ordered MoS1.5Se0.5, atomically thin sheet by r2SCAN+rVV10 -> calculated smallest valence-to-conduction band gap at the same k-point 1.848 eV
LaGeAs (I-4m2) by LDA -> electronic DOS in a window of about ±0.2 eV centered on the Fermi energy 0.494 states/eV per atom
SrTiO3 (strontium titanium oxide) (Amm2) by SevenNet-l3i5 (machine-learned potential) -> formation energy per atom -3.15 eV atom⁻¹ [experiment: SrTiO3 (Pm-3m): formation enthalpy = -1680.7 kJ/mol (298 K)]
MgScGe2 (Amm2), biaxially strained by -1.6% in the (001) plane by PBEsol -> volume per atom 18.4 Å^3/atom
PdCoSi4 (P4/mmm) by SevenNet-l3i5 (machine-learned potential) (remark: doubtful: it relaxed to a cell whose proportions differ from the given one's by over 8%) -> frequency of the lowest Γ-point optical mode (negative values denote imaginary frequencies) 109.7 cm^-1
AlSc2N3 (Immm) by PBEsol -> volume per atom 10.3 Å^3/atom
ZnSe (zinc(II) selenide) (P4/nmm) by PBE+D3(BJ) -> formation energy per atom -0.49 eV atom⁻¹ [experiment: ZnSe (F-43m): formation enthalpy = -163.2 kJ/mol, or -0.8457 eV/atom (298 K)]
ScAlO3 (scandium orthoaluminate) (R3c) by HSE06 -> calculated smallest valence-to-conduction band gap at the same k-point 6.831 eV
RuCo2Al (Fm-3m) by PBEsol -> frequency of the lowest Γ-point optical mode (negative values denote imaginary frequencies) 207.4 cm^-1
CsAgO (I4/mmm), on the lattice of RbAgO by RPBE -> calculated bandgap energy 1.47 eV
Sr2BiH (P4/mmm) by PBE (remark: doubtful: differences from other cells or methods may come from unequal k-meshes, smearings or other settings) -> bulk modulus B_0 29 GPa
CaTiO3 (calcium titanium oxide) (R3m) by PBEsol (remark: doubtful) -> frequency of the lowest Γ-point optical mode (negative values denote imaginary frequencies) 18.37 cm^-1
HFeSe2 (Pnnm) by r2SCAN+rVV10 -> electronic DOS in a window of about ±0.2 eV centered on the Fermi energy 0.146 states/eV per atom, spin polarization around the Fermi energy -14.51 %, largest on-site spin moment 0.772 μB
BaPbPI (Pmm2), under 2 GPa pressure by HSE06 -> calculated bandgap energy 0.48 eV
Ti3MoCo8 (R3m) by PET-OMat-S (machine-learned potential) -> volume per atom 12.1 Å^3/atom
Pb6O (P-31c), biaxially strained by -1% in the (0001) plane by PBEsol -> electronic DOS in a window of about ±0.4 eV centered on the Fermi energy 0.445 states/eV per atom, ⟨σ_∥⟩ (tension positive) -0.562 GPa
hcp indium metal (P63/mmc) by vdW-DF (remark: doubtful) -> mean magnitude of the group velocity on the Fermi surface 11.16 10⁵ m/s
GaAlTeO6 (P-421m) by PBE -> volume per atom 10.4 Å^3/atom
HfSn3O8 (P-4m2) by MACE-MPA-0 (machine-learned potential) -> volume per atom 11.6 Å^3/atom
Co6HfZr2Si6 (C2/m), biaxially strained by -1.6% in the (001) plane by r²SCAN -> volume per atom 12.9 Å^3/atom
Sn2HfS6 (P-3m1), biaxially strained by -3% in the (0001) plane by r2SCAN+D3(BJ) -> volume per atom 21.7 Å^3/atom
PbZn5S6 (P3m1) by PBEsol -> formation energy per atom -0.70 eV atom⁻¹
MgCd2HgTe4 (Amm2) by PBE -> electron effective mass 0.04 m_0
InTe (Fm-3m), at 2 GPa by LAK -> electronic DOS in a window of about ±0.2 eV centered on the Fermi energy 0.481 states/eV per atom
ordered Ge0.9Si0.1 (I-4m2) by r²SCAN -> formation energy per atom 0.01 eV atom⁻¹
trigonal tellurium by r2SCAN+rVV10 -> volume per atom 34.3 Å^3/atom [experiment: volume = 34.00 Å³/atom (diffraction)]
AgCd2FeTe4 (Cm), +1% biaxial strain in the (001) plane by SevenNet-l3i5 (machine-learned potential) -> ΔE vs. the undeformed cell 0.765 meV atom⁻¹, ⟨σ_∥⟩ (tension positive) 0.371 GPa
PdIr (R-3m), biaxially strained by +1.2% in the (0001) plane by PBEsol -> mean magnitude of the group velocity on the Fermi surface 4.079 10⁵ m/s, ΔE vs. the undeformed cell 7.162 meV atom⁻¹, ⟨σ_∥⟩ (tension positive) 6.534 GPa
cristobalite-type boron orthophosphate by PBEsol -> elastic stiffness constant C33 158.8 GPa, elastic stiffness constant C44 61.20 GPa, Poisson's ratio (Voigt–Reuss–Hill average) 0.110, polycrystalline longitudinal sound velocity 7.030 km/s, transverse elastic wave velocity in the polycrystal 4.655 km/s, Θ_D (elastic) 688.3 K
Pb3Zr2SnO9 (P4mm) by PBE -> directional harmonic mean hole mass ⟨1/m_h*⟩⁻¹ 0.745 m_0
3R-MoSSe, biaxially strained by -1% in the (0001) plane by GLLB-SC -> directional harmonic mean hole mass ⟨1/m_h*⟩⁻¹ 0.869 m_0
PbSi5C3Ge3 (P3m1), uniaxially strained by +2.25% along [1-100] by PBEsol -> volume per atom 17.0 Å^3/atom